Compound & Symmetry & Case & Theory & Remark & Result & experiment \\
\hline
Al3 In1 N5 Sc1 & R3m & -1.2% uniaxial strain along [0001] & r2SCAN & - & average Poisson strain 0.271 % & - \\
Cd3 Hg1 Te4 & R3m & - & B3PW91 & - & theoretical E$_{g}$ (direct) 1.139 eV & Cd0.75Hg0.25Te (alloy, F-43m): optical gap = 1.03 eV (film, electrodeposited, annealed at 300 C, optical absorption) \\
Hf2 Se6 Ti1 & C2/m & - & r2SCAN+D3(BJ) & - & E$_{f}$ -1.46 eV per atom & - \\
Hf2AlSi2 & Immm & +0.8% biaxial strain in the (010) plane & r2SCAN & without LO-TO splitting & highest phonon wavenumber at q = 0 (without LO–TO splitting) 457 1/cm & - \\
C4 Si3 Ti1 & Amm2 & +2% biaxial strain in the (001) plane, other dimensions held & PET-OMat-S (machine-learned potential) & - & energy relative to the unstrained structure 11.64 meV per atom; mean in-plane stress (negative in compression) 7.987 GPa & - \\
As1 Cl2 F1 & Cm & - & HSE06+D3(BJ) & doubtful: it relaxed to a cell whose proportions differ from the given one's by over 8% & E$_{f}$ -1.25 eV per atom & - \\
Ag1 C2 K1 & P4/mmm & - & AFQMC & - & cohesive energy (E$_{coh}$) 4.383 eV per atom & - \\
CdHg2MnS4 & Cm & - & optB88-vdW & not the ground state & density of states within about 0.2 eV of the Fermi energy 0.034 states/eV per atom; DOS spin polarization near E$_{F}$ 87.74 %; maximum atom-resolved spin moment 4.237 μ_B & - \\
Ir3 Mg1 & Cmmm & - & vdW-DF-cx & - & theoretical band gap 0.00 eV & - \\
Ag3 Ir2 & R-3m & - & rVV10 & - & density of states within about 0.2 eV of the Fermi energy 0.900 states/eV per atom & - \\
MoCu3 & Pmmn & - & optPBE-vdW & - & mean atomic volume 13.1 Å3/atom & - \\
RbKCdTe2 & I-4m2 & - & PBEsol & - & mean atomic volume 37.5 Å3/atom & - \\
Ba2AgCu & R3m & -3% biaxial strain in the (11-20) plane & r2SCAN & - & mean atomic volume 37.5 Å3/atom & - \\
Ag3 K1 Se4 Zr1 & P-43m & +0.8% uniaxial strain along [110] & HSE06 & - & theoretical E$_{g}$ (direct) 2.819 eV; energy relative to the unstrained structure 0.068 meV per atom; uniaxial stress (tension positive) 0.087 GPa & - \\
Fe1 Ir3 & Fmmm & - & LDA & - & net spin moment 0.40 μB/atom & - \\
Cd5 Pb1 Se6 & C2/m & - & r2SCAN & - & E$_{f}$ -0.67 eV per atom & - \\
Ge4 O9 Sn1 & C2 & - & PBEsol & - & mean electronic dielectric constant ε$_{∞}$ 4.154; static refractive index n(0) averaged over directions 2.038 & - \\
Ca1 La2 Te3 & P-3m1 & +5.4% shear strain between [0001] and [1-100] & r2SCAN+SOC & - & density of states within about 0.2 eV of the Fermi energy 0.443 states/eV per atom; energy relative to the unstrained structure 13.04 meV per atom; shearing stress (τ) 2.326 GPa & - \\
Ag2 Ba1 Mg1 Zn1 & Imm2 & - & PET-MAD-S 1.6 (machine-learned potential) & - & bulk modulus 41 GPa & - \\
TaMoRhPt & Pmmm & - & HSE06 & - & density of states within about 0.2 eV of the Fermi energy 0.312 states/eV per atom; mean magnitude of the group velocity on the Fermi surface 9.085 10⁵ m/s & - \\
Ba1 I6 Sr2 & R-3m & - & r2SCAN+rVV10 & - & E$_{f}$ -2.22 eV per atom & - \\
Co2 Ge2 La1 Zr1 & P-3m1 & - & HSEsol & - & density of states within about 0.2 eV of the Fermi energy 0.397 states/eV per atom & - \\
Be1 Mg1 S4 Zn2 & P-42m & -1% biaxial strain in the (100) plane & PET-OMat-S (machine-learned potential) & - & energy relative to the unstrained structure 1.141 meV per atom; mean in-plane stress (negative in compression) -0.961 GPa & - \\
Ag2 Pb1 Se4 Zn1 & I-4 & - & LDA & - & mean atomic volume 25.5 Å3/atom & - \\
Pb4 Se2 Te3 Zn1 & R3m & on the lattice of Pb4CdSe2Te3 & GFN1-xTB (tight binding) & without LO-TO splitting & highest phonon wavenumber at q = 0 (without LO–TO splitting) 174 1/cm & - \\
Hg1 Se4 Si1 Tl2 & I-42m & -1.5% biaxial strain in the (100) plane & r2SCAN & without LO-TO splitting & highest phonon wavenumber at q = 0 (without LO–TO splitting) 396 1/cm & - \\
Pb4 S1 Se3 & Cm & on the lattice of Sn4Se3S & r2SCANh & - & theoretical band gap 1.46 eV & - \\
β-Al$_{2}$TiO$_{5}$ & Cmcm & +2% uniaxial strain along [001] & PBEsol & without LO-TO splitting & highest phonon wavenumber at q = 0 (without LO–TO splitting) 862 1/cm & - \\
Ga1 Hf1 Ru2 & P4/mmm & - & rSCAN & - & mean atomic volume 15.1 Å3/atom & - \\
Al1 Au1 S2 & P2/c & - & PBEsol & doubtful & mean electronic dielectric constant ε$_{∞}$ 9.451; static refractive index n(0) averaged over directions 3.074 & - \\
In1 P1 & - & -2.25% biaxial strain in the (110) plane, other dimensions held & LDA & - & energy relative to the unstrained structure 13.64 meV per atom; mean in-plane stress (negative in compression) -4.068 GPa & - \\
Cu1 Sn1 & P6/mmm & - & HSE06 & - & mean atomic volume 19.5 Å3/atom & Cu1 Sn1 (P63/mmc): volume = 19.33 Å³/atom (diffraction) \\